First-principles data

| formula | space group | theory | result | experimental value |
|---|---|---|---|---|
| Ni3O4 | C2/m | hybrid DFT (HSE06) | calculated direct gap Eg^dir 1.76 eV | - |
| Sb2SeS2 | Pnma | hybrid DFT (HSE06) | calculated direct gap Eg^dir 0.84 eV; calculated Eg (with SOC) 0.72 eV; calculated spin-orbit-corrected direct band-gap energy 0.79 eV | Sb2SeS2 (alloy, Pnma): band gap 1.42 eV (film, optical transmission) |
| AlSn4Se6 | P1 | hybrid DFT (HSE06) | calculated direct gap Eg^dir 0.97 eV; calculated Eg (with SOC) 0.74 eV; calculated spin-orbit-corrected direct band-gap energy 0.89 eV | - |
| Ag2CuF6 | P21/c | hybrid DFT (HSE06) | calculated direct gap Eg^dir 1.81 eV | - |